Simulation summary

With DFT-PBE, we obtain for orthorhombic TaNbC2 in Pmm2 a density ρ of 10.63 g/cc, a ⟨dNN⟩ of 2.272 angstrom, a lattice parameter along the a axis of 2.877 angstrom, a b lattice parameter of 3.056 angstrom, a unit cell dimension c of 5.292 angstrom and an average C-site bond length (6 nearest neighbors) of 2.276 angstrom.

With TPSS, we obtain for wurtzite BeS in P63mc a harmonic mean of the directional hole effective masses of 0.596 mₑ.

Calculations on SnSi4C5 in I-4m2 (-1.5% biaxial strain in the (001) plane) with MACE-MPA-0 (machine-learned potential) yield a volume of 11.4 Å³/atom.

With DFT (LDA), we obtain for tetragonal hafnia (+2% uniaxial strain parallel to [001]) (remark: without LO-TO splitting) a highest optical phonon frequency at Γ of 688 cm⁻¹. In experiments on unstrained HfO2 (P21/c), the highest zone-centre phonon is 773 cm⁻¹ (Raman scattering).

Calculations on tetragonal CdMnSb2 in P4/nmm with PBE+D2 yield a net magnetic moment μ of 0.00 μB/atom.

Calculations on Al2CS in P3m1 with DFT-PBE yield a calculated energy gap of 1.66 eV.

Calculations on tetragonal AgAlSn in I4mm with DFT-PBE (remark: doubtful) yield an electronic density of states near the Fermi level (within about 0.2 eV) of 0.445 states/eV per atom and a mean Fermi velocity ⟨vF⟩ of 10.17 10⁵ m/s.

Calculations on tetragonal Pb3ZrTi2O9 in P4mm with DFT-PBE yield a lattice parameter along the a axis of 3.924 angstrom, a unit cell dimension c of 14.00 angstrom, a density ρ of 7.341 g/cc, a ⟨dNN⟩ of 2.038 angstrom, a minimum first-shell coordination distance d_min of Zr of 1.934 angstrom and a d_max from Zr to its first coordination shell of 2.073 angstrom.

Calculations on orthorhombic ZrTiSi4 in F222 (+3% uniaxial strain parallel to [001]) with DFT-r2SCAN yield a calculated energy gap of 0.00 eV.

With DFT (LDA), we obtain for a nanosheet of MoSSe a calculated energy gap of 1.75 eV.

Calculations on hexagonal sodium bismuthide in P6_3/mmc with PBE0 yield a calculated energy gap of 0.86 eV. As measured, Na3Bi (P63/mmc) has a band gap of 0.36 eV (film, 1 layer, 5 K, scanning tunnelling spectroscopy).

Calculations on Pb3HgS4 in R-3m with PET-MAD-S 1.6 (machine-learned potential) yield a softest optical mode frequency at q = 0 (negative if unstable) of 33.86 cm⁻¹.

Calculations on rhombohedral Ca2Hg3Ge in R-3m with DFT-PBE (remark: doubtful: the k-mesh, or the interpolation on it, may be too coarse) yield an electronic density of states near the Fermi level (within about 0.2 eV) of 0.476 states/eV per atom.

With DFT-PBEsol, we obtain for 4H-germanium carbide (+1% biaxial strain parallel to (0001)) a softest optical mode frequency at q = 0 (negative if unstable) of 117.0 cm⁻¹.

Calculations on rhombohedral Co3PdSi4 in R3 with DFT-PBEsol yield a volume of 11.4 Å³/atom.

Calculations on trigonal CdGa2SnO6 in P-3m1 (-1% biaxial strain parallel to (0001)) with CHGNet 0.3.0+D3(BJ) (machine-learned potential) yield a volume of 12.4 Å³/atom.

With MACE-MPA-0 (machine-learned potential), we obtain for cubic ZrTi3N4 in Pm-3m a bulk modulus K of 248 GPa.

Calculations on orthorhombic germanium monoselenide with GW (G0W0@PBEsol) yield a calculated energy gap of 0.85 eV. Experimentally, it has a band gap of 1.08 eV (indirect).

Calculations on cuprite copper(I) oxide (-1.5% uniaxial strain parallel to [111]) with DFT-PBEsol yield a calculated smallest direct gap of 0.518 eV. Experimentally, unstrained Cu2O (cuprite, Pn-3m) has a band gap of 2.2 eV.

With DFT-PBEsol, we obtain for trigonal TaNbP2 in P3m1 an E_form of -0.15 eV atom⁻¹.

With DFT-PBE, we obtain for BaSrTi2O6 in Pm (at 2 GPa) a volume of 12.6 Å³/atom.

Calculations on GaVC2 in R3m with PET-OMat-S (machine-learned potential) (remark: without LO-TO splitting) yield a highest optical phonon frequency at Γ of 753 cm⁻¹.

Calculations on monoclinic HfTiIr2Si4 in Pm (at 4.5 gigapascals) with RPBE yield an electronic density of states near the Fermi level (within about 0.2 eV) of 0.531 states/eV per atom.

Calculations on orthorhombic TaHf2NbC4 in Pmmm with PET-OMat-S (machine-learned potential) (remark: without LO-TO splitting) yield a highest optical phonon frequency at Γ of 685 cm⁻¹.

With DFT-PBEsol, we obtain for orthorhombic Ag2CdGeSe4 in Aem2 a total-energy difference E − E(ordered I-4) of 5.176 meV/atom.

With DFT-PBEsol, we obtain for trigonal MnFePtNi9 in P3m1 (-0.8% biaxial strain parallel to (0001)) a net magnetic moment μ of 0.98 μB/atom.

With MACE-MPA-0 (machine-learned potential), we obtain for orthorhombic Zr2HfSiO8 in Cmm2 an E_form of -3.27 eV atom⁻¹.

Calculations on trigonal Mg3MnZn2O6 in P3m1 (0% unlike-species pairs, P3m1 ordering) with DFT-HSE06 yield a maximum local spin moment of 4.017 μB.

With MACE-MPA-0 (machine-learned potential), we obtain for hexagonal HfN (hafnium mononitride) in P6_3/mmc (+3.6% uniaxial strain parallel to [0001]) a total energy per atom referenced to zero strain of 20.00 meV/atom and a tension-positive uniaxial stress of 14.94 GPa.

Calculations on rhombohedral CdTi2GeO6 in R3 with SevenNet-l3i5 (machine-learned potential) (remark: without LO-TO splitting) yield a highest optical phonon frequency at Γ of 651 cm⁻¹.

With DFT-r2SCAN, we obtain for orthorhombic SnGeSi2O8 in Cmm2 a harmonic mean of the directional hole effective masses of 1.394 mₑ.

With r²SCAN+D3(BJ), we obtain for tetragonal B3P2As in I-4m2 (+1% uniaxial strain parallel to [100]) a calculated smallest direct gap of 1.171 eV.